Computed values

formula; space group; case; method; remark; result; expt.
SnFeNaO4; Pmc21, No. 26; -; PBE+U; -; total magnetic moment per atom 0.00 μB per atom; -
MoNi6Si6; P6/mmm, No. 191; -; r²SCAN+rVV10; -; ΔH_f -0.47 eV/atom; -
ScGaSb2; P3m1; -; HSE06; -; computed band gap 0.99 eV; -
Ge7Si; Cm; -; PET-OMat-S (machine-learned potential); -; ΔH_f 0.01 eV/atom; -
InGaS3; R32; -; r²SCAN+D3(BJ)-ATM; -; harmonic mean of the directional hole effective masses 0.656 m_e; -
Pd; Fm-3m; -; r2SCAN; -; volume 15.0 Å³/atom; volume = 14.75 Å³/atom (diffraction)
NiCo3Fe2; P3m1, No. 156; -; MACE-MPA-0 (machine-learned potential); -; ΔH_f 0.06 eV/atom; -
MnS (manganous sulfide); P63/mmc, No. 194; under 20 GPa pressure; r2SCAN; -; total magnetic moment per atom 0.00 μB per atom; -
NbTaLiKO6; R3, No. 146; -; PBEsol; -; "ρ 5.657 g/cm3; average distance from each atom to its closest neighbor 1.996 angstrom; a 5.519 angstrom; lattice constant c 13.88 angstrom; average of the 6 shortest interatomic distances from the K site 2.677 angstrom"; -
half-Heusler zirconium nickel stannide; F-43m, No. 216; (001)-plane biaxial strain: +2%; LDA; -; volume 18.6 Å³/atom; unstrained ZrNiSn (F-43m): volume = 19.04 Å³/atom (diffraction)
HfS2 (hafnium(IV) sulfide); P63/mmc, No. 194; -; PBE+D3(BJ); -; computed band gap 0.00 eV; HfS2 (phase not stated): band gap = 1.96 eV (single crystal, 298 K, indirect, E perpendicular to c, optical transmission)
chalcopyrite MgSiP2; I-42d; -0.8% uniaxial strain along [001]; SCAN; -; volume 20.6 Å³/atom; unstrained MgSiP2 (I-42d): volume = 20.65 Å³/atom (diffraction)
Sn2S3Se; Cm, No. 8; Cm atomic arrangement with 38% mixed pairs; MACE-MPA-0 (machine-learned potential); doubtful: it includes the strain energy of another functional's geometry; ΔH_f -0.36 eV/atom; -
ZnMgTe2; P3m1, No. 156; (0001)-plane biaxial strain: -2.4%; PBEsol; -; conduction-band effective mass 0.12 m_e; -
GaScAs2O8; P-4, No. 81; lattice parameters set to ScGaP2O8 values; HSE06; -; computed lowest direct band-gap energy E_dir 5.857 eV; -
Sc2GeSiO7; Cm, No. 8; -; HSE03; -; computed band gap 6.14 eV; -
NiMo; P4/mmm, No. 123; (001) plane strained biaxially by +1.6%, remaining dimensions unchanged; PBEsol; -; "electronic DOS in a window of about ±0.2 eV centered on the Fermi energy 1.075 states/eV per atom; average band velocity magnitude at E_F 3.857 10⁵ m/s; strain energy per atom 10.61 meV/atom; average in-plane stress (tensile positive) 8.562 GPa"; -
Zr4CN3; R-3m; +0.75% biaxial strain in the (10-10) plane; PET-OMAD-S (machine-learned potential); -; volume 12.1 Å³/atom; -
Al7GaN4P4; Pm; -; HSEsol; doubtful: the step to a band edge, which was taken from another method's bands, may not hold here; computed lowest direct band-gap energy E_dir 0.380 eV; -
MnTiSr2O6; P4/mmm, No. 123; (001)-plane biaxial strain: +1.6%; PBE; not the ground state; total magnetic moment per atom 0.30 μB per atom; -
SnSi2O6; C2; -1.6% biaxial strain in the (001) plane; PBEsol; -; "strain energy per atom 1.822 meV/atom; average in-plane stress (tensile positive) -0.973 GPa"; -
Sn2TiSe6; C2/m, No. 12; -; PBE+D3(BJ); -; electronic DOS in a window of about ±0.2 eV centered on the Fermi energy 0.295 states/eV per atom; -
SnKAs; P63mc, No. 186; -; PBE; doubtful: it includes the strain energy of another functional's geometry; ΔH_f -0.40 eV/atom; -
PaOBr3 (protactinium(V) oxybromide); C2/m, No. 12; -; optB88-vdW; doubtful: it includes the strain energy of another functional's geometry; ΔH_f -2.44 eV/atom; -